According to revPBE+D3, Na6BiP (space group P-6m2) (1:1 superlattice) (remark: doubtful: it includes the strain energy of another functional's geometry) has a heat of formation of -0.34 eV/atom.
As measured, AgInTe2 (I-42d) has a formation enthalpy of -115 kJ/mol, or -0.298 eV per atom (at 298 K, by electromotive force measurements). According to LDA, chalcopyrite silver indium telluride has a heat of formation of -0.21 eV/atom.
At the LDA level, a nanosheet of WSSe shows a heat of formation of -0.78 eV/atom.
At the MACE-MPA-0 (machine-learned potential) level, ordered CoNiSi0.5Ge1.5 (space group P1) (2:2 superlattice) shows a heat of formation of -0.34 eV/atom.
At the PBEsol level, ScAg2Mg (space group Fm-3m) shows a heat of formation of -0.31 eV/atom.
At the PBE+D3(BJ) level, TaSnSe2S2 (space group P2/m) (2 + 2 superlattice) shows a heat of formation of -0.66 eV/atom.
According to RPBE+D3, ordered Si0.5Ge0.5S2 (space group Pbcm) (2:2 superlattice) (remark: doubtful: it includes the strain energy of another functional's geometry) has a heat of formation of -0.54 eV/atom.
At the PBE level, ordered In0.5Al0.5As0.25P0.25Sb0.5 (space group Pmm2) (1:1 superlattice) shows a heat of formation of -0.21 eV/atom.
Experimentally, HfSiO4 (I41/amd) has a formation enthalpy of -2050 kJ/mol (powder, 298 K, drop solution calorimetry). According to PBEsol, hafnium silicate (HfSiO4) (space group I41md) has a heat of formation of -3.07 eV/atom.
According to revPBE, GaAlO3 (space group Cm) has a heat of formation of -2.24 eV/atom.
At the SevenNet-l3i5 (machine-learned potential) level, MnNiSeTe (space group P3m1) (remark: doubtful: it relaxed to a cell whose proportions differ from the given one's by over 8%) shows a heat of formation of -0.15 eV/atom.
At the optB88-vdW level, ordered Ru2ZnSn0.5Ge0.5 (space group P4/mmm) (3:3 superlattice) shows a heat of formation of 0.12 eV/atom.
At the LDA level, CuNiMnIn (space group P4/nmm) (1 + 1 superlattice) (remark: doubtful: it includes the strain energy of another functional's geometry) shows a heat of formation of 0.10 eV/atom.
According to r2SCAN, VGeO4 (space group P-421m) (2 + 2 superlattice) (remark: doubtful: it includes the strain energy of another functional's geometry) has a heat of formation of -2.24 eV/atom.
At the r2SCAN level, TiSiGe2 (space group P-4m2) (2:2 superlattice) (remark: doubtful: it includes the strain energy of another functional's geometry) shows a heat of formation of 0.24 eV/atom.
According to PET-OMat-S (machine-learned potential), Co3Ir (space group P63/mmc) has a heat of formation of 0.02 eV/atom.
According to PBE, ordered LaTeBr0.5Cl0.5 (space group Pmc21) (1:1 superlattice) has a heat of formation of -1.90 eV/atom.
At the optB88-vdW level, ordered Mo0.5W0.5SeTe (space group P3m1) (2:2 superlattice) (remark: doubtful: it includes the strain energy of another functional's geometry) shows a heat of formation of -0.24 eV/atom.
At the PBE level, WAl5 (space group P6322) (remark: doubtful: it includes the strain energy of another functional's geometry) shows a heat of formation of -0.16 eV/atom.
At the PET-MAD-S 1.6+D3(BJ) (machine-learned potential) level, ordered CsMg0.5Cd0.5Br3 (space group P-6m2) (2:2 superlattice) shows a heat of formation of -1.89 eV/atom.
When Ag2O (Pn-3m) is measured, the formation enthalpy is -31.05 kJ/mol (298.15 K). At the PBE+D3 level, silver oxide (Ag2O) (space group Fm-3m) shows a heat of formation of 0.17 eV/atom.
According to MACE-MPA-0 (machine-learned potential), CoPtPdNi (space group Pmmm) has a heat of formation of -0.01 eV/atom.
At the PBEsol level, BaSrNbTiO6 (space group P4/mmm) (2:2 superlattice) shows a heat of formation of -3.13 eV/atom.
At the LDA level, a nanosheet of Sb2Se2Te shows a heat of formation of -0.16 eV/atom.